According to PET-OMAD-S (machine-learned potential), LiMgH₂ in No. 123 (under an applied pressure of 10 GPa) has a bulk modulus B of 69 GPa.
At the PBEsol level, PdFe in No. 166 (lattice fixed to that of NiFe) shows a D(E) averaged from about 0.2 eV below to about 0.2 eV above EF of 0.945 states/eV per atom, a Fermi velocity averaged over the Fermi surface of 3.913 10⁵ m/s, a spin polarization near the Fermi level of -5.44 %, a largest local magnetic moment (spin contribution) of 2.473 μB, an orientationally averaged unscreened plasma frequency of 7.497 eV and a basal-plane Drude plasma energy ħω_p of 7.970 eV. Measurements on unstrained PdFe (P4/mmm) find an ordered moment of 2.9 μB (for Fe, neutron diffraction).
At the GW (G0W0@LDA) level, MoSeS (molybdenum sulfide selenide) in No. 164 (ε_biax = +3.6% in the (0001) plane) (remark: doubtful: the step to a band edge, which was taken from another method's bands, may not hold here) shows a calculated band-gap energy of 0.89 eV. When MoSeS (P3m1) is measured, the optical gap is 1.68 eV (film, 1 layer, photoluminescence).
According to PBE, Ga₂AlAsSb₂ in No. 156 (remark: doubtful: the gap is so narrow that the bands may be inverted) has an electron effective mass m* of 0.05 m_e.
At the LDA level, SbTaC₂ in No. 156 shows a D(E) averaged from about 0.4 eV below to about 0.4 eV above EF of 0.258 states/eV per atom.
At the rigid-ion Morse (force field) level, TiSiO₄ (titanium orthosilicate) in No. 216 shows a volume per atom of 20.0 Å³/atom.
At the PBE level, ZrMoS₅ in No. 6 (under an applied pressure of 6 GPa) shows a ρ of 3.941 g/cm^3, an average distance from each atom to its closest neighbor of 2.327 angstrom, a shortest Mo nearest-neighbour distance of 2.179 angstrom, a maximum first-shell Mo–neighbour separation r_max of 2.636 angstrom and a relative volume change of -14.16 %.
At the PBE level, Ir3Ge7-type molybdenum antimonide (under an applied pressure of 1 GPa) shows a volume per atom of 22.4 Å³/atom.